Calculated properties

Hf4Si2CO in P-3m1 by SevenNet-0 (machine-learned potential) (remark: doubtful: it relaxed to a cell whose proportions differ from the given one's by over 8%; without LO-TO splitting) → highest Γ-point phonon frequency 481 cm-1
In3AlNSb3 in P3m1 by HSE06 hybrid DFT (remark: without LO-TO splitting) → highest Γ-point phonon frequency 520 cm-1
Ag6O2ClBr in Cmmm by r2SCAN meta-GGA (remark: doubtful; without LO-TO splitting) → highest Γ-point phonon frequency 402 cm-1
MgAu2SiSe4 in I-42m by PET-OMat-S (machine-learned potential) (remark: without LO-TO splitting) → highest Γ-point phonon frequency 373 cm-1
PbHg4SeTe4 in Imm2 by GGA-PBEsol (remark: without LO-TO splitting) → highest Γ-point phonon frequency 148 cm-1
IrTeF in P3m1 by DFT-LDA (remark: doubtful: it relaxed to a cell whose proportions differ from the given one's by over 8%; without LO-TO splitting) → highest Γ-point phonon frequency 272 cm-1
bunsenite (NiO), (001) in-plane biaxial strain of +0.8% by rigid-ion Morse (force field) (remark: not the ground state; without LO-TO splitting) → highest Γ-point phonon frequency 377 cm-1; vs lab value: NiO (Fm-3m): highest zone-centre phonon = 399 cm⁻¹ (at room temperature, by infrared reflectivity, on a single crystal)
Ta7Ge in I4/mmm by PET-OMat-S (machine-learned potential) (remark: without LO-TO splitting) → highest Γ-point phonon frequency 174 cm-1
InGaAlP3 in P3m1, constrained to the InGaAlAs3 lattice by GGA-PBEsol (remark: without LO-TO splitting) → highest Γ-point phonon frequency 378 cm-1
Mg3SSeTe in Imm2 by BLYP+D3(BJ) (remark: without LO-TO splitting) → highest Γ-point phonon frequency 346 cm-1
thiourea (CH4N2S) in Pnma by rVV10 (remark: without LO-TO splitting) → highest Γ-point phonon frequency 3431 cm-1; vs lab value: highest zone-centre phonon = 3377 cm⁻¹ (powder, FTIR transmission)
COS in R3m by PET-OMat-S+D3(BJ) (machine-learned potential) (remark: without LO-TO splitting) → highest Γ-point phonon frequency 2027 cm-1; vs lab value: COS (R3m): highest zone-centre phonon = 2004 cm⁻¹ (film, 65 K, infrared transmission at normal incidence)
Tl2CuAuI6 in I4/mmm by PET-OMAD-S (machine-learned potential) (remark: without LO-TO splitting) → highest Γ-point phonon frequency 251 cm-1
HgZn3S2Se2 in Pmm2 by GGA-PBEsol (remark: without LO-TO splitting) → highest Γ-point phonon frequency 299 cm-1
HfCr4Zn3 in P4/mmm by PET-OMat-S (machine-learned potential) (remark: not the ground state; without LO-TO splitting) → highest Γ-point phonon frequency 214 cm-1
UNi2Al3 in P6/mmm by DFT-LDA (remark: not the ground state; without LO-TO splitting) → highest Γ-point phonon frequency 548 cm-1
C16H6S6 in C2/c, at 1.5 GPa by rVV10 (remark: without LO-TO splitting) → highest Γ-point phonon frequency 3173 cm-1
Na6Si2O7 in C2/m by MACE-MPA-0 (machine-learned potential) (remark: without LO-TO splitting) → highest Γ-point phonon frequency 1030 cm-1
In2AlNAs2 in Imm2 by PET-OMat-S (machine-learned potential) (remark: without LO-TO splitting) → highest Γ-point phonon frequency 408 cm-1
Li8Ga in I4/mmm by r2SCAN meta-GGA (remark: without LO-TO splitting) → highest Γ-point phonon frequency 345 cm-1
BaCa2Al in Cmcm by GGA-PBEsol (remark: without LO-TO splitting) → highest Γ-point phonon frequency 200 cm-1
HfWTi2Si4 in Pmm2 by r2SCAN meta-GGA (remark: without LO-TO splitting) → highest Γ-point phonon frequency 434 cm-1
V2Fe in P-3m1 by SOGGA11 (remark: without LO-TO splitting) → highest Γ-point phonon frequency 285 cm-1
Ta5MoSi2 in P-4m2 by PET-OMat-S (machine-learned potential) (remark: without LO-TO splitting) → highest Γ-point phonon frequency 269 cm-1
Cd4GeSiO8 in P2/m by MACE-MPA-0 (machine-learned potential) (remark: without LO-TO splitting) → highest Γ-point phonon frequency 682 cm-1
Ti6Cd2P in P-62m by PET-OMat-S (machine-learned potential) (remark: without LO-TO splitting) → highest Γ-point phonon frequency 409 cm-1
Zr2WAg in P4/mmm by MACE-MPA-0 (machine-learned potential) (remark: without LO-TO splitting) → highest Γ-point phonon frequency 177 cm-1
Ga2AlN2P in Imm2 by MACE-MPA-0 (machine-learned potential) (remark: without LO-TO splitting) → highest Γ-point phonon frequency 536 cm-1
AgInSn in C2/m by PET-OMat-S (machine-learned potential) (remark: doubtful: it relaxed to a cell whose proportions differ from the given one's by over 8%; without LO-TO splitting) → highest Γ-point phonon frequency 118 cm-1
TiMoCo5Pt in Pmm2 by GGA-PBEsol (remark: without LO-TO splitting) → highest Γ-point phonon frequency 281 cm-1
Pt7In in Fm-3m by PET-OMat-S (machine-learned potential) (remark: without LO-TO splitting) → highest Γ-point phonon frequency 190 cm-1
TiPt2Al in P4/mmm by optB88-vdW (remark: without LO-TO splitting) → highest Γ-point phonon frequency 320 cm-1